DFT results

Q: What does PBEsol give for Ag2RhRuW4 [P4/mmm, #123] (superlattice with 1/1 periodicity)?
A: The density of states within about 0.4 eV of the Fermi level is 0.773 states/eV per atom.

Q: What does PBEsol give for hcp Y [P63/mmc]?
A: The volume is 31.3 Å³ per atom.
Experiment gives it a volume of 33.18 Å³/atom (diffraction).

Q: What does PBEsol give for MgSe [P4_2/mnm, #136]?
A: The mean electron mass is 0.20 electron masses.

Q: What does LDA give for Al3Co2Mo [P4/mmm, #123] (remark: doubtful: it includes the strain energy of another functional's geometry)?
A: The energy of formation is -0.47 eV per atom.

Task: estimate the HISS result for Heusler Co2FeSi.
Answer: density of states within about 0.4 eV of the Fermi level 0.104 states/eV per atom, spin polarisation near the Fermi level 99.91 % and largest spin moment on one atom 3.362 μB
Measurements on Co2FeSi (Fm-3m) find an ordered moment of 2.6 μB (L2_1 full Heusler, for Fe, 300 K, XMCD at L2).

Task: estimate the r²SCAN+SOC result for RhTa6Sb [P-4m2, #115] (superlattice with 2/2 periodicity).
Answer: density of states within about 0.4 eV of the Fermi level 0.681 states/eV per atom

Task: estimate the HLE17 result for MnCrS4 [P-3m1] (2 + 2 superlattice).
Answer: net moment 0.83 μB per atom

Task: estimate the r2SCAN result for TaW [Pm-3m] (remark: doubtful: two programs disagree under PBEsol).
Answer: refractive index at 589 nm 2.678, extinction coefficient at 589 nm 2.625 and extinction coefficient at 193 nm 3.738

Q: What does LDA (VWN) give for SnRh3 [Pm-3m, #221]?
A: The calculated band gap is 0.00 eV.

Task: estimate the HSE06 result for Y2SeSF2 [P2/m, #10] (superlattice with 1/1 periodicity).
Answer: mean distance from Se to its 7 nearest neighbours 3.018 Å and mean distance from S to its 7 nearest neighbours 2.917 Å

Task: estimate the PET-OMat-S (machine-learned potential) result for GaAl2InAs2Sb2 [P1, #1].
Answer: volume 28.1 Å³ per atom

Task: estimate the GW (G0W0@r²SCAN) result for ordered Si0.5Ge0.5O2 [P222_1, #17] (superlattice with 4/4 periodicity).
Answer: calculated band gap 7.75 eV

Task: estimate the r2SCAN result for KBaSb [P63/mmc].
Answer: hole mass (harmonic mean over directions) 0.210 m_e, shear modulus (Hill average) 13.84 GPa, Young's modulus (Hill average) 34.91 GPa, elastic constant C11 43.99 GPa, elastic constant C12 25.14 GPa and elastic constant C13 9.68 GPa

Task: estimate the HSE06 result for CsCN [R3m, #160].
Answer: energy of formation -0.30 eV per atom
Experimentally, CsCN (Pm-3m) has a formation enthalpy of -27 kcal/mol (298 K).

Q: What does TPSS give for Nb2SeS [Pmm2] (2 + 2 superlattice)?
A: The calculated band gap is 0.00 eV.

Q: What does rev-vdW-DF2 give for 1T-MnSe2 [P-3m1, #164]?
A: The volume is 19.9 Å³ per atom.
When MnSe2 (Pa-3) is measured, the volume is 22.02 Å³/atom (diffraction).